- Ni5CuIn2 (R-3m): hybrid DFT (HSE06) theoretical band gap 0.00 eV
- BaSrFeRuO<sub>6</sub> (F-43m), (1+1) SL: DFT (LDA) (remark: not the ground state) theoretical band gap 0.00 eV
- Ta3Ti3WIr5 (Cmm2), 1 + 1 superlattice: DFT (r2SCAN) theoretical band gap 0.00 eV
- Mg<sub>4</sub>S<sub>2</sub>SeTe (P-4m2): GLLB-SC theoretical band gap 3.51 eV
- CdHgO<sub>2</sub> (P2<sub>1</sub>/c), (2+2) SL: mBEEF theoretical band gap 0.46 eV
- ZrTiMn<sub>2</sub>Co<sub>2</sub> (Imm2), (1+1) SL: DFT (r2SCAN) (remark: doubtful: it relaxed to a cell whose proportions differ from the given one's by over 8%) theoretical band gap 0.00 eV
- Mo<sub>3</sub>Rh (Pm-3n): rMS-RPBEl theoretical band gap 0.00 eV
- Hf<sub>2</sub>Ge (I4/mcm): DFT (PBEsol) theoretical band gap 0.00 eV [expt.: band gap 0 eV (metallic, no gap)]
- NbNi2 (Fd-3m): hybrid DFT (HSE06) theoretical band gap 0.00 eV
- Pd<sub>3</sub>Cu<sub>2</sub> (R-3m): DFT (r2SCAN) theoretical band gap 0.00 eV
- Hg<sub>2</sub>Ge<sub>2</sub>SeS (Pmm2), (1+1) SL: WC theoretical band gap 0.00 eV
- zinc-blende silicon carbide: GW (G0W0@HSE06) theoretical band gap 2.51 eV [expt.: band gap 2.2 eV (3C, 298 K)]
- cubic titanium disulfide: TPSS theoretical band gap 0.00 eV [expt.: TiS2 (C6, P-3m1): optical gap 0.7 eV (298 K, Ti1+xS2, x near 0)]
- Nb2Ta2Co6AgIr (R3m), 1 + 1 superlattice: DFT (PBEsol) theoretical band gap 0.00 eV
- LiYCu<sub>2</sub>P<sub>2</sub> (P-3m1): HSEsol theoretical band gap 0.00 eV
- TaPd<sub>5</sub> (C2/m): hybrid DFT (HSE06) theoretical band gap 0.00 eV
- Sc<sub>2</sub>Co<sub>3</sub>Ir<sub>3</sub>B<sub>4</sub> (P6/mmm), (2+2) SL: DFT (r2SCAN) theoretical band gap 0.00 eV
- AlGaTe<sub>2</sub> (P4/nmm), (4+4) SL: hybrid DFT (HSE06) theoretical band gap 0.00 eV
- β-RbCuC<sub>2</sub>: PBEsol+D3 theoretical band gap 1.74 eV
- BaMgPH (P3m1): DD-RSH-CAM theoretical band gap 2.69 eV
- LiPd4In (F-43m): DFT (PBEsol) theoretical band gap 0.00 eV
- LiYbAg<sub>2</sub>P<sub>2</sub> (P-3m1): DFT (r2SCAN) (remark: doubtful) theoretical band gap 0.00 eV
- ZnCdSe2 (R3m), 2 + 2 superlattice: hybrid DFT (HSE06) theoretical band gap 1.67 eV [expt.: ZnCdSe2 (alloy, F-43m): band gap 2.1 eV (experimental value quoted from Adachi's 2009 compilation)]
- MnRhZn<sub>2</sub> (P4/mmm): HSEsol theoretical band gap 0.00 eV